DFT results

The (20-21) surface of Ti2TaN3 (P63/mmc) was studied in r²SCAN, where its surface energy equals 2.7 J m-2.
SrC2-II (C2/c) was studied in HSE, where its theoretical smallest valence-to-conduction band separation at the same k-point equals 3.75 eV and its theoretical electronic band gap Eg with SOC included equals 3.41 eV.
Within r2SCAN+rVV10, the (100) surface plane of K2Ag(HF2)I2 (C2221) is found to have a surface energy of 0.2 J m-2.
Within HSE, BiRhTeO6 (P-31c) is found to have a theoretical band-gap energy of 2.6 eV.
zinc-blende GaSb (F-43m) was studied in r2SCAN+rVV10, where its shear modulus of elasticity equals 35 GPa and its Young modulus equals 87 GPa. As measured, it has a shear modulus of 34.2 GPa (isotropic average of measured elastic constants) and a Young's modulus of 85 GPa (polycrystal, 298 K).
Within r²SCAN, La3Ge5 (P-62m) is found to have a theoretical band-gap energy of 0.0 eV.
Bi12Se19 (P21/m) was studied in r2SCAN+rVV10, where its magnetic moment equals 0.0 μB/atom.
Within r2SCAN+rVV10, Th2SiC (R-3m) is found to have a shear modulus of elasticity of 44 GPa and a Young modulus of 118 GPa.
Al3Si11C10N4 (P-4m2) was studied in GGA-PBEsol, where its K0 equals 220 GPa.
Ca2PbTiSi2O10 (P-1) was studied in r²SCAN, where its K0 equals 125 GPa.
CdP2O6N2H6 (P-3) was studied in the RPA on parting layers (on PBEsol's orbitals, with r2SCAN+D4's spacing and relaxation), where its exfoliation energy in the random phase approximation equals 95.8 meV/Å^2.
Within r²SCAN, Tc3Al5B (Cmcm) (remark: the magnetic order is undecided) is found to have a magnetic moment of 0.0 μB/atom.
Within r2SCANh, Ga16Al15Si2As31 (R3m) is found to have a theoretical band-gap energy of 1.2 eV.
TlRuTeO6 (P-31c) was studied in r²SCAN, where its highest magnetic moment on any atom equals 1.50 μ_B, its Js equals 0.00 T and its lowest energy among non-FM spin configurations, referenced to FM equals -37 meV per magnetic atom.
Cd15PdTe15 (Pc) was studied in r²SCAN, where its ΔEf equals -0.5 eV per atom.
Pb15GdAsS15 (R-3m) was studied in r2SCAN+rVV10 (remark: the magnetic order is undecided), where its highest magnetic moment on any atom equals 6.98 μ_B, its Js equals 0.10 T and its lowest energy among non-FM spin configurations, referenced to FM equals -2 meV per magnetic atom.